DFT results

Hf2ZrS6 (space group R-3, No. 148), +1% biaxial strain in the (0001) plane | PBE+D3(BJ) | unit cell dimension a 6.315 Å | lattice parameter c 17.16 Å | D_calc 5.385 g/cm3 | mean nearest-neighbour (NN) spacing 2.545 Å | min. Zr–1NN distance 2.565 Å | longest Zr bond length in the first coordination shell 2.565 Å
Pb4Ti2Sb2O13 (space group Imm2), +1.5% biaxial strain in the (100) plane | DFT (PBE) (remark: doubtful) | hole eff. mass (directional harmonic avg.) 0.921 m0
AgBiSeTe (space group R3m, No. 160) | DFT (PBEsol) | D_calc 6.828 g/cm3 | mean nearest-neighbour (NN) spacing 2.768 Å | unit cell dimension a 4.808 Å | lattice parameter c 19.07 Å | average of the 4 shortest interatomic distances from the Ag site 2.781 Å
Cu2ScAlO4 (space group P2/m, No. 10) | DFT (PBE) | static relative permittivity 12.5
L12 Pd3Fe (space group Pm-3m) | DFT (PBEsol) | D(E) averaged from about 0.2 eV below to about 0.2 eV above EF 0.851 states/eV per atom | mean magnitude of the group velocity on the Fermi surface 3.052 10⁵ m/s | spin polarization around the Fermi energy -44.15 % | maximum local spin moment 3.311 Bohr magnetons [measured: ordered moment = 2.73 μB (AuCu3 type, for Fe, literature value, atomic order possibly incomplete)]
Hf3ZrO8 (space group Pmm2, No. 25), +0.75% biaxial strain in the (100) plane | DFT (PBEsol) | unit cell dimension a 3.540 Å | cell parameter along the b axis 7.174 Å | lattice parameter c 5.181 Å | D_calc 9.524 g/cm3 | mean nearest-neighbour (NN) spacing 2.058 Å | min. Zr–1NN distance 2.064 Å
HfNb2TiO8 (space group Pm, No. 6) | TPSS (remark: doubtful: it includes the strain energy of another functional's geometry) | E_f -2.91 eV/atom
Na6SbBi (space group P-6m2), -0.5% uniaxial strain along [1-100] | r2SCAN meta-GGA | volume 29.8 Å3/atom
rock-salt lead telluride | r2SCAN+rVV10 | E_f -0.51 eV/atom [measured: formation enthalpy = -70.7 kJ/mol (298 K)]
copper(II) bromide (space group P4/mmm, No. 123) | PBE+D3(BJ) | E_f -0.19 eV/atom [measured: CuBr2 (C2/m): formation enthalpy = -138 kJ/mol (at 298 K, by solution calorimetry)]
Hf2TiSnO8 (space group Immm), +1.5% uniaxial strain along [010] | rSCAN | calculated band gap 2.31 eV
In6P5Sb (space group Cm, No. 8) | DFT (PBEsol) | E_f -0.16 eV/atom
Sc5In2N7 (space group C2/m), -2.25% biaxial strain in the (001) plane | PW91 (remark: doubtful) | hole eff. mass (directional harmonic avg.) 0.509 m0
Hf5CN4 (space group R-3m, No. 166), -2% uniaxial strain along [0001] | SevenNet-l3i5 (machine-learned potential) | strain energy 4.276 meV/atom | σ (uniaxial, tension positive) -5.737 GPa
cubic copper chromite | DFT (PBEsol) | net magnetic moment μ 0.71 μ_B/atom [measured: CuCr2O4 (phase not stated): saturation moment per atom = 0.1 μB (4.2 K, at 7400 Oe, saturation magnetisation)]
wurtzite CdS (space group P63mc), -2.4% uniaxial strain along [0001] | DFT (PBEsol) | unit cell dimension a 4.158 Å | lattice parameter c 6.550 Å | D_calc 4.893 g/cm3 | mean nearest-neighbour (NN) spacing 2.517 Å | min. S–1NN distance 2.517 Å | longest S bond length in the first coordination shell 2.517 Å [measured: unstrained CdS (hexagonal (6mm), P63mc): density = 4.825 g/cm³ (single crystal); unstrained CdS (hexagonal, P63mc): a = 4.135, c = 6.749 Å]
InAl3N4 (space group P3m1, No. 156), at 5 GPa | PBE+D3(BJ) | hole eff. mass (directional harmonic avg.) 0.739 m0
KGe2Br5 (space group I4/mcm) | DFT (PBEsol) | volume 29.1 Å3/atom
Mg3PdNi8 (space group P-4m2, No. 115) | SevenNet-l3i5 (machine-learned potential) | volume 13.0 Å3/atom
KBiHf2O6 (space group Amm2, No. 38), started as Amm2 | DFT (PBE) | unit cell dimension a 8.337 Å | cell parameter along the b axis 5.833 Å | lattice parameter c 5.996 Å | D_calc 7.985 g/cm3 | mean nearest-neighbour (NN) spacing 2.155 Å | shortest Bi nearest-neighbor distance 2.170 Å
PbSrTi2O6 (space group P4mm, No. 99), +1.5% uniaxial strain along [110] | WC | volume 12.1 Å3/atom
24R-SiC (space group R3m), +3.6% shear strain between [0001] and [1-100] | GFN1-xTB (tight binding) | average electron effective mass 0.63 m0 [measured: unstrained SiC (α, wurtzite, P63mc): electron mass = 0.6 m_e]
cubic strontium stannate (space group Pm-3m, No. 221), -1% uniaxial strain along [001] | rigid-ion Morse (force field) | volume 13.4 Å3/atom [measured: unstrained SrSnO3 (Pnma): volume = 13.07 Å³/atom (diffraction)]
niobium nitride (space group P6_3mc, No. 186), at 9 GPa | DFT (PBE) | D(E) averaged from about 0.2 eV below to about 0.2 eV above EF 0.298 states/eV per atom | mean magnitude of the group velocity on the Fermi surface 3.280 10⁵ m/s